Calculated properties

1. cubic spinel zinc gallate, +3.6% uniaxial strain along [111]: HSE06@PBE calculated VBM–CBM gap 4.01 eV
2. ordered Cs$_{1.5}$K$_{1.5}$OBr in Fmmm, #69: PW91 calculated VBM–CBM gap 0.54 eV
3. RuNbN$_2$ in I4$_1$/amd, #141, on the lattice of TiNbN2: DFT (PBE) calculated VBM–CBM gap 0.00 eV
4. AuBr in P42/ncm, +1.6% biaxial strain in the (001) plane, other dimensions held: r2SCAN+D3(BJ) calculated VBM–CBM gap 1.91 eV
5. Pt4SSe4Te3 in Cm, +3.6% biaxial strain in the (001) plane, other dimensions held: r2SCAN+D3(BJ) calculated VBM–CBM gap 0.00 eV
6. ZrMoN2 in P4/mmm: HSE06 hybrid DFT calculated VBM–CBM gap 0.00 eV
7. beta-tungsten monoboride in Cmcm, #63, +0.75% uniaxial strain along [001]: r2SCAN meta-GGA calculated VBM–CBM gap 0.00 eV [measured: unstrained WB (Cmcm): band gap 0 eV (a metal, no gap)]
8. InAlN2 in R-3m: GW (G₀W₀@PBE) calculated VBM–CBM gap 2.91 eV [measured: Al0.5In0.5N (alloy, wurtzite, P63mc): optical gap 2.56 eV (film, sputtered on sapphire, degenerate n-type 10^20-10^21 cm-3, Burstein-Moss shifted)]
9. Ga$_6$N$_5$As in Cm, #8: r2SCAN meta-GGA calculated VBM–CBM gap 0.00 eV
10. KAgB$_2$H$_8$ in P3m1, #156: PBE0@PBE calculated VBM–CBM gap 5.35 eV
11. ordered InTe$_{0.125}$Se$_{0.125}$S$_{0.75}$ in Cm, #8: HSE06@PBE calculated VBM–CBM gap 1.80 eV
12. In$_6$MoO$_{12}$ in R-3, #148: LDA (VWN) calculated VBM–CBM gap 2.04 eV